{"formula": "Al₉Rh₂", "sg": "#14", "xc": "r²SCAN", "atomic volume [Å³/atom]": 15.9, "expt.": "volume 16.11 Å³/atom (diffraction)"}
{"formula": "GdBiO3", "sg": "Cm", "xc": "r²SCAN", "atomic volume [Å³/atom]": 17.3}
{"formula": "Sr2Cr3As2O2", "sg": "I4/mmm", "xc": "r²SCAN", "atomic volume [Å³/atom]": 17.0}
{"formula": "In₂Ti₂N", "sg": "#166", "xc": "r²SCAN", "atomic volume [Å³/atom]": 16.5}